Calculated properties

Compound; Symmetry; Method; Elastic constant C66 [GPa]; experiment
corundum-type Ti2O3; -; r2SCAN; 99.7; -
chrysoberyl (BeAl2O4); -; r2SCAN; 150; -
CaMgSiO4 olivine; -; r2SCAN; 52.3; -
B3 BeTe; -; r2SCAN; 52.0; -
InN; -; r2SCAN; 57.1; InN (P63mc): C66 58 GPa (film, grazing-incidence inelastic x-ray scattering)
elpasolite Cs2AgBiCl6; -; r2SCAN; 8.7; -
B2 CoAl; Pm-3m; r2SCAN; 161; -
LaPO4; P2_1/c, no. 14; r2SCAN; 47.5; -
β-Ga2O3; C2/m; r2SCAN; 97.6; -